compound  space group  system  method  remark  static dielectric constant  measured
rutile GeO2  P42/mnm  +3% shear strain between [001] and [110]  r²SCAN+D3(BJ)  -  13  unstrained GeO2 (P42/mnm): static permittivity 14.5 (single crystal, in the basal plane, infrared reflectance)
Cd3ZnS3Te  Pm  -  DFT-PBEsol  doubtful  10  -
TlTeS  P1, No. 1  -  DFT-r2SCAN  doubtful  23  -
Al5P2AsN2  I-4m2, No. 119  -  DFT-r2SCAN  -  11  -
Rb2PtSe2  Immm, No. 71  -  DFT-r2SCAN  -  9  -
wurtz-stannite MgCu2SiS4  -  ε_biax = +1% in the (001) plane  DFT-PBEsol  -  9  -
ordered LiIn0.5Ga0.5Se2  I-4, No. 82  uniaxially strained by +3% along [001]  DFT-r2SCAN  -  8  -
HfZr2SiC4  P3m1, No. 156  ε_biax = +1.5% in the (11-20) plane  DFT-r2SCAN  doubtful  19  -
AgAlSiSe4  I-4, No. 82  uniaxially strained by +2% along [001]  DFT-PBEsol  -  10  -
wurtz-stannite MgCu2SiSe4  -  uniaxially strained by -2.4% along [010]  DFT-PBEsol  doubtful  10  -
Cs2PdTe2  Immm  -  DFT-PBEsol  -  11  -
K3ClBr2  P-3m1, No. 164  pressurized to 1 GPa  r²SCAN+D4  -  4  -
ScPO4  P2/c, No. 13  -  DFT-PBEsol  -  23  -
Rb3BiF6  R3, No. 146  -  DFT-r2SCAN  -  6  -
Ba2LiAgP2  C2/m, No. 12  -  DFT-PBEsol  doubtful  26  -
ordered K0.8Li0.2I  R-3m, No. 166  -  DFT-PBEsol  -  14  -